1. Mg5Pd6Bi (Cmmm, #65): r²SCAN absorptive part ε2 of the interband dielectric function averaged from 800 to 2500 nm 37
2. Fr2RuO2F4 (C2/m, #12): r²SCAN energy separation between the two highest valence bands 1.62 eV
3. Rb2KPaF8 (I-4m2, #119): r²SCAN shifted to the HSE06 gap direct absorption onset at α = 1 μm⁻¹ 6.87 eV, calculated optical absorption onset relative to Eg 0.09 eV, direct absorption onset at α = 10 μm⁻¹ 7.00 eV, α_direct at λ = 589 nm 0.00 per μm, η_max of an ideal 0.5 μm thick solar cell (direct transitions only) 0.0 %
4. BaEuMgSb2 (Cmc21, #36): r²SCAN+rVV10 magnitude of the Eu quadrupole coupling constant 144 MHz, highest zero-field quadrupole resonance frequency of the Eu nuclei 43.2 MHz, Vzz(Mg) 0.82 ×10²¹ V/m², magnesium electric field gradient (EFG) asymmetry parameter 0.95, magnitude of the Mg quadrupole coupling constant 3.96 MHz, highest zero-field quadrupole resonance frequency of the Mg nuclei 1.06 MHz
5. RbNpVO6 (C2, #5): r²SCAN+U average volume per atom 19 A^3/atom
6. Y6InAs2Te3 (C2/m): r²SCAN+rVV10 reflectance at a wavelength of 450 nm 31 %, reflectance at a wavelength of 550 nm 28 %, reflectance at a wavelength of 633 nm 29 %, reflectance at a wavelength of 650 nm 29 %
7. Pd2SnSe3 (P-3m1, #164): HSE calculated band-gap energy 0.0 eV
8. Sr3Ag2Bi3 (Cmcm): r²SCAN+rVV10 ρλ along the worst axis 68.8 ×10⁻¹⁶ Ω m²
9. La3Sb5O12 (I-43m, #217): r²SCAN shifted to the HSE06 gap direct absorption onset at α = 10 μm⁻¹ 4.34 eV, α_direct at λ = 589 nm 0.00 per μm, η_max of an ideal 0.5 μm thick solar cell (direct transitions only) 0.0 %
10. La2CuAuAl6 (P4mm, #99): r²SCAN ε2 at 3 eV excluding the intraband (Drude) term 16, ε2 at 5 eV excluding the intraband (Drude) term 8.3
11. ordered Zr0.5Ti0.5Ni (R-3m, #166): r²SCAN ρλ along the worst axis 20.7 ×10⁻¹⁶ Ω m²
12. Sc2FeSi2 (C2/m, #12): r²SCAN second-order elastic constant C11 203 GPa, second-order elastic constant C12 68.4 GPa, second-order elastic constant C13 47.7 GPa, second-order elastic constant C22 215 GPa, second-order elastic constant C23 61.9 GPa, second-order elastic constant C33 220 GPa
13. SrY2MnN4 (Cmcm, #63): r²SCAN average volume per atom 15 A^3/atom
14. Sr2Ni3PdGe4 (P-4m2): r²SCAN mean Bader charge on strontium atoms 1.37 e, mean Bader charge on nickel atoms -0.37 e, mean Bader charge on palladium atoms -0.64 e, mean Bader charge on germanium atoms -0.25 e
15. BaRh2Al3 (Cmcm): r²SCAN N_5d(EF) of Ba in states/(eV·Ba atom) 0.54, N_4d(EF) of Rh in states/(eV·Rh atom) 0.38, N_3p(EF) of Al in states/(eV·Al atom) 0.34
16. C2HAgN4O2 (P21/c): HSE calculated lowest direct bandgap 2.91 eV, calculated band-gap energy (incl. SOC) 2.77 eV
17. LaPt2AlSi (P4/nmm): r²SCAN per-atom electron population of the occupied La(5d) states 2.2, lanthanum 5d band centre (filled states only, Fermi level at zero) -2.77 eV, per-atom electron population of the occupied La(4f) states 0.2, lanthanum 4f band centre (filled states only, Fermi level at zero) -2.28 eV, per-atom electron population of the occupied Pt(5d) states 9.0, platinum 5d band centre (filled states only, Fermi level at zero) -3.97 eV
18. K2Pb3(CO3)3F2 (P63/mmc, #194): r²SCAN+rVV10 electron effective mass for density of states calculations 0.65 m₀, conduction band effective density of states Nc at 300 K 1.3e+19 per cm³, splitting between the lowest and second-lowest conduction bands 0.24 eV, hole mass 1.5 m₀, density-of-states mass md* for holes 4.4 m₀, Nv at 300 K 2.3e+20 per cm³
19. LaFe2Al2B (P4/mmm, #123): r²SCAN unscreened intraband plasma energy 2.17 eV, lowest bulk plasmon energy 14.74 eV, solar absorptance αs (opaque) 50 %, visible light transmission (VLT) through a 10 nm film 31 %, absorptive part ε2 of the interband dielectric function averaged from 800 to 2500 nm 31
20. V4InGaC2 (P-6m2, #187): r²SCAN Vzz(In) -19.0 ×10²¹ V/m², indium electric field gradient (EFG) asymmetry parameter 0.00, magnitude of the In quadrupole coupling constant 355 MHz, highest zero-field quadrupole resonance frequency of the In nuclei 59.1 MHz, Vzz(Ga) -13.2 ×10²¹ V/m², gallium electric field gradient (EFG) asymmetry parameter 0.00
21. C24H30S2Se4 (P-1, #2): r²SCAN+rVV10 average volume per atom 10 A^3/atom; vs measured: volume 10.24 Å³/atom (100 K, diffraction)
22. MnNi5 (Cmmm, #65): r²SCAN minimum Ni–Ni interatomic distance 2.44 Å, nearest-neighbour bond length d(Mn–Ni) 2.49 Å
23. Sr2FeSnO6 (Fm-3m, #225): HSE calculated band-gap energy 0.0 eV
24. Rb3AlF6 (C2/m, #12): r²SCAN electron effective mass for density of states calculations 0.50 m₀, conduction band effective density of states Nc at 300 K 9e+18 per cm³, splitting between the lowest and second-lowest conduction bands 2.24 eV, hole mass 25 m₀, density-of-states mass md* for holes 15 m₀, Nv at 300 K 1.5e+21 per cm³
25. Ba2Au3Ga (Fmmm, #69): r²SCAN mean Bader charge on barium atoms 1.33 e, mean Bader charge on gold atoms -0.89 e, mean Bader charge on gallium atoms 0.01 e
26. BiRuO5 (P1, #1): r²SCAN+rVV10 net magnetization 0.0 μ_B/atom
27. AgBi2Se4 (C2/m, #12): r²SCAN+rVV10 DOS at EF with SOC 0.67 per eV per atom
28. La2Ru3Si5 (P4/mnc, #128): r²SCAN formation energy from the elements -0.9 eV per atom
29. Y6GeAs2Se3 (C2/m): r²SCAN mean Bader charge on yttrium atoms 1.77 e, mean Bader charge on germanium atoms -2.15 e, mean Bader charge on arsenic atoms -1.95 e, mean Bader charge on selenium atoms -1.53 e
30. ZrAuZn2 (F-43m, #216): r²SCAN unscreened intraband plasma energy 5.18 eV, lowest bulk plasmon energy 13.55 eV, interband absorption edge 0.46 eV, solar absorptance αs (opaque) 47 %, visible light transmission (VLT) through a 10 nm film 28 %, absorptive part ε2 of the interband dielectric function averaged from 800 to 2500 nm 13
31. Ca2ZrRh4As3 (P-4m2): r²SCAN average volume per atom 18 A^3/atom
32. Tl2MnHf2S6 (C2/m, #12): r²SCAN shifted to the HSE06 gap long-wavelength refractive index 2.67, high-frequency dielectric constant 7.15, refractive index n (λ = 589 nm) 2.98, long-wavelength birefringence 0.046, Δn(589 nm) 0.090, direct absorption onset at α = 1 μm⁻¹ 2.35 eV